Task: estimate the HSE06+D3 result for WMoSe4 in Cm (at 2 GPa).
Answer: calculated E_g 1.32 eV
Experimentally, Mo0.5W0.5Se2 (monolayer, P63/mmc) has an optical gap of 1.57 eV (monolayer, 300 K, photoluminescence).

Task: estimate the DFT (PBEsol) result for triclinic ordered AgScSe0.5S0.5Te in P1, No. 1 (in the unit cell of Ag2In2SeSTe2).
Answer: calculated E_g 1.30 eV

Q: What does hybrid DFT (HSE06) give for BaO in P63/mmc (at 6 GPa)?
A: The calculated E_g is 3.42 eV.
Measurements on BaO (Fm-3m) at ambient pressure find a band gap of 3.9 eV.

Q: What does HSEsol give for tetragonal TaFePtPd in I-4m2, No. 119 (under biaxial strain of +1% in the (001) plane)?
A: The calculated E_g is 0.00 eV.